First-principles data

cubic CaCo$_{2}$S$_{4}$ (space group Fd$\bar{3}$m)
functional: DFT (PBEsol)
remark: doubtful
directionally averaged hole effective mass (harmonic mean): 1.607 m_e

trigonal ordered Sc$_{0.375}$Ga$_{0.25}$Al$_{0.375}$N (space group P3m1)
functional: PET-MAD-S 1.6 (machine-learned potential)
remark: without LO-TO splitting
highest optical phonon frequency at Γ: 789 cm⁻¹

In4Ga2P5As (space group Pm), +2% biaxial strain in the (100) plane
functional: PET-OMAD-S (machine-learned potential)
volume per atom: 24 Å^3/atom

monoclinic Y$_{2}$SnSiO$_{7}$ (space group Cm)
functional: MACE-MPA-0 (machine-learned potential)
Voigt–Reuss–Hill shear modulus: 37.15 GPa
isotropic Young's modulus in the Voigt–Reuss–Hill (VRH) scheme: 98.93 GPa
polycrystalline Poisson's ratio ν (Hill average): 0.332
v$_{L}$ (polycrystal): 5.748 km/s
polycrystalline shear wave velocity: 2.885 km/s
elastic-constant Debye temperature T$_{D}$: 392.7 K

orthorhombic TaW$_{2}$MoS$_{8}$ (space group Pmm2), under +6.75% shear between [100] and [001]
functional: r²SCAN+D3(BJ)
density of electronic states g(E) within roughly 0.4 eV on either side of the Fermi level: 0.204 states/eV per atom
elastic strain energy: 22.75 meV per atom
shear stress σ$_{s}$: 5.878 GPa

trigonal ordered ZnS$_{0.875}$Se$_{0.125}$ (space group P3m1), biaxially strained by -1.5% in the (0001) plane
functional: DFT (PBE)
theoretical lowest direct bandgap: 1.475 eV

rutile hafnium dioxide, uniaxial strain ε = +2% along [110]
functional: HSE06@PBE
theoretical lowest direct bandgap: 5.754 eV
experimental value: unstrained HfO2 (monoclinic, P21/c): smallest direct gap 5.61 eV (powder, 300 K, diffuse reflectance)

Pd2Ni2SiGe3 (space group Pm), +3.6% biaxial strain in the (001) plane
functional: DFT (PBEsol)
density of electronic states g(E) within roughly 0.2 eV on either side of the Fermi level: 0.298 states/eV per atom
elastic strain energy: 19.00 meV per atom
average of the two in-plane principal stresses (tension taken as positive): 5.482 GPa

orthorhombic SnSi$_{2}$ (space group Imm2), under +3.38% shear between [010] and [001]
functional: DFT (PBE)
remark: doubtful: the gap is so narrow that the bands may be inverted
directionally averaged hole effective mass (harmonic mean): 0.122 m_e

ScInN2 (space group P4/mmm)
functional: DFT (PBEsol)
formation enthalpy: -0.9 eV per atom

monoclinic TaNbO$_{5}$ (space group Pm), biaxially strained by -1.5% in the (001) plane
functional: DFT (PBEsol)
unit-cell parameter a: 3.782 angstrom
lattice parameter b: 3.798 angstrom
lattice parameter c: 6.845 angstrom
crystal density: 6.221 g/cm^3
average distance from each atom to its closest neighbor: 1.901 angstrom
shortest Nb–neighbor distance in the first coordination shell: 1.866 angstrom

In2Ga4As5Sb (space group P3m1), -1% uniaxial strain along [11-20]
functional: DFT (r2SCAN)
unit-cell parameter a: 4.160 angstrom
lattice parameter c: 20.59 angstrom
crystal density: 5.444 g/cm^3
average distance from each atom to its closest neighbor: 2.519 angstrom
shortest In–neighbor distance in the first coordination shell: 2.591 angstrom
longest In–neighbour distance in the first coordination sphere: 2.717 angstrom